Simulation summary

compound & space group & case & method & remark & result & measured \\
\hline
Pd$_3$RuGe$_4$ & #6 & under biaxial strain of +3% in the (001) plane, other dimensions fixed & TASK & - & DOS within ~0.2 eV of E$_F$ 0.366 states/eV per atom & - \\
In$_2$Cu$_2$PtCoZr$_2$ & #115 & - & DFT (LDA) & - & DOS within ~0.2 eV of E$_F$ 0.727 states/eV per atom; largest on-site spin moment 0.002 μB & - \\
InZr4SnN4 & Cm & - & DFT-PBEsol & - & DOS within ~0.2 eV of E$_F$ 0.337 states/eV per atom & - \\
Zn$_2$Ni$_4$Y$_3$ & #12 & constrained to the Sc$_3$Ni$_4$Zn$_2$ lattice & mBEEF & - & DOS within ~0.2 eV of E$_F$ 0.463 states/eV per atom & - \\
UPSe & #129 & - & PBEsol+SOC & - & DOS within ~0.2 eV of E$_F$ 1.548 states/eV per atom; largest on-site spin moment 1.442 μB; largest orbital moment magnitude on any atom 1.955 μB & ordered moment 1.35 μB (for U, 4 K, neutron powder diffraction) \\
Ca2Al3Ga5 & Amm2 & +1% biaxial strain in the (010) plane & rSCAN & - & DOS within ~0.2 eV of E$_F$ 0.209 states/eV per atom & - \\
SnAg$_4$La$_5$ & #123 & sheared by +3.38% between the [110] and [001] axes & BLYP & - & DOS within ~0.2 eV of E$_F$ 1.159 states/eV per atom; energy difference ΔE with respect to the unstrained lattice 1.562 meV per atom; shear component of the stress tensor 0.500 GPa & - \\
Co4Rh5Zn & P4/mmm & - & DFT-PBEsol & - & DOS within ~0.2 eV of E$_F$ 1.517 states/eV per atom; spin polarisation in the vicinity of the Fermi level -0.97 %; largest on-site spin moment 1.534 μB & - \\
IrFe$_5$ & #38 & sheared by +0.75% between the [100] and [001] axes & hybrid DFT (HSE06) & - & DOS within ~0.2 eV of E$_F$ 0.458 states/eV per atom; spin polarisation in the vicinity of the Fermi level -38.21 % & - \\
Al$_4$Hf$_2$Y & #139 & - & SOGGA & - & DOS within ~0.2 eV of E$_F$ 0.798 states/eV per atom & - \\
Sn$_3$Al$_2$Pd$_3$ & #166 & - & DFT-PBEsol & - & DOS within ~0.2 eV of E$_F$ 0.370 states/eV per atom & - \\
Zn$_2$Cd$_3$S$_4$Se & #44 & - & DFT-PBEsol & - & DOS within ~0.2 eV of E$_F$ 0.187 states/eV per atom & - \\
PdCo$_2$Si$_2$ & #127 & biaxially strained by +2.4% in the (100) plane & DFT (r2SCAN) & - & DOS within ~0.2 eV of E$_F$ 0.541 states/eV per atom; ⟨σ$_∥$⟩ (tension positive) 8.445 GPa & - \\
sodium tetrafluoroaurate(III) & #123 & - & DFT (r2SCAN) & - & DOS within ~0.2 eV of E$_F$ 0.157 states/eV per atom & - \\
InPd$_7$ & #139 & under an applied pressure of 5 GPa & DFT (r2SCAN) & - & DOS within ~0.2 eV of E$_F$ 1.150 states/eV per atom & - \\
Cu$_5$Pt & #10 & - & DFT-PBEsol & - & DOS within ~0.2 eV of E$_F$ 0.323 states/eV per atom; Hill shear modulus 64.41 GPa; Young's modulus E in the Hill approximation 173.3 GPa; ν$_{VRH}$ 0.345; aggregate compressional wave velocity V$_P$ 4.819 km/s; isotropic aggregate V$_S$ 2.341 km/s & - \\
Ga$_2$Ti$_2$Fe & #127 & - & DFT (r2SCAN) & doubtful & DOS within ~0.2 eV of E$_F$ 0.587 states/eV per atom; spin polarisation in the vicinity of the Fermi level 9.91 %; largest on-site spin moment 2.686 μB & - \\
PtRhMo$_2$ & #65 & sheared by +2.25% between the [100] and [010] axes & DFT (r2SCAN) & - & DOS within ~0.2 eV of E$_F$ 0.677 states/eV per atom; avg. Fermi velocity v$_F$ 4.921 10⁵ m/s; energy difference ΔE with respect to the unstrained lattice 4.517 meV per atom; shear component of the stress tensor 4.345 GPa & - \\
FeMoV$_2$ & #225 & - & r2SCAN+rVV10 & - & DOS within ~0.2 eV of E$_F$ 0.391 states/eV per atom & - \\
Ta4AuC2As & P-6m2 & - & optB88-vdW & - & DOS within ~0.2 eV of E$_F$ 0.365 states/eV per atom & - \\
Ni$_2$PdAsTe & #11 & - & DFT-PBEsol & - & DOS within ~0.2 eV of E$_F$ 0.632 states/eV per atom & - \\
zirconium monosulfide & #129 & uniaxial [100] strain of +2% & DFT (r2SCAN) & - & DOS within ~0.2 eV of E$_F$ 0.634 states/eV per atom; avg. Fermi velocity v$_F$ 4.791 10⁵ m/s; energy difference ΔE with respect to the unstrained lattice 1.940 meV per atom; uniaxial normal stress (compression negative) 1.838 GPa & - \\
LaPdInGa2 & Imm2 & - & vdW-DF-C09 & - & DOS within ~0.2 eV of E$_F$ 0.477 states/eV per atom & - \\
NbTi$_2$N$_3$ & #71 & - & WC & - & DOS within ~0.2 eV of E$_F$ 0.433 states/eV per atom & - \\